Calculated properties

HSE06 run on LaRhO3 (#167) finished: theoretical minimum direct band gap = 2.28 eV; vs measured: LaRhO3 (Pnma): band gap 1.35 eV
r2SCAN run on HfSiO4 (#141) finished: shear modulus of elasticity = 114 GPa, modulus of elasticity = 296 GPa; vs measured: Young's modulus 297 GPa (powder, nanoindentation)